According to DFT-PBE, bcc sodium has a volume of 36.6 Å³/atom. Measurements on it find a volume of 39.49 Å³/atom (293 K, diffraction).
At the DFT (LDA) level, PbZnSe2 in P6_3mc shows a volume of 26.4 Å³/atom.